{"formula": "ZrSnS4 (zirconium tin sulfide)", "sg": "No. 119", "xc": "DFT (r2SCAN)", "a [Å]": 5.009, "c [Å]": 12.39, "crystallographic density Dx [g/cm^3]": 3.612, "⟨dNN⟩ [Å]": 2.531, "average nearest-neighbor distance around Zr (CN = 6) [Å]": 2.561}
{"formula": "ordered Cd0.8Zn0.2Se", "sg": "No. 119", "case": "P(Se) defect (site 1 of 3), dopant: P, 10%", "xc": "r²SCAN+rVV10", "remark": "doubtful", "net μ_spin per cell [Bohr magnetons]": 0.338, "largest local spin magnetic moment μ_spin [Bohr magnetons]": 0.093}
{"formula": "Na2ZnTaO4", "sg": "P-6m2", "xc": "DFT (r2SCAN)", "near-Fermi-level density of states (DOS, window half-width ≈ 0.4 eV) [states/eV per atom]": 0.115}
{"formula": "Zn6S5Se", "sg": "No. 8", "case": "neutral Se(S) defect (site 2 of 5), 24 atoms per supercell, pure elements as reference", "xc": "DFT (r2SCAN)", "formation energy [eV]": 0.3}
{"formula": "ordered Si0.5Sn0.25Ge0.25", "sg": "No. 115", "xc": "hybrid DFT (HSE06)", "remark": "doubtful: it includes the strain energy of another functional's geometry", "energy relative to the composition-weighted average of SiGe and SiSn in their F-43m forms [meV per atom]": 41.32}
{"formula": "zinc-blende GaAs", "sg": "F-43m", "experiment": "volume 22.59 Å³/atom (diffraction)", "xc": "PET-OMAD-S (machine-learned potential)", "cell volume per atom [Å^3/atom]": 23}
{"formula": "Hf4S4Te3Se", "case": "2D sheet", "xc": "SevenNet-l3i5 (machine-learned potential)", "ΔHf [eV per atom]": -1.3}
{"formula": "ZnLa2P2Te", "sg": "P-6m2", "case": "(11-20) surface, 9.2 Å film", "xc": "DFT (PBE)", "⟨dNN⟩ [Å]": 2.574, "separation of the film's two opposite outermost atomic planes [Å]": 7.103, "minimum interatomic distance [Å]": 2.206}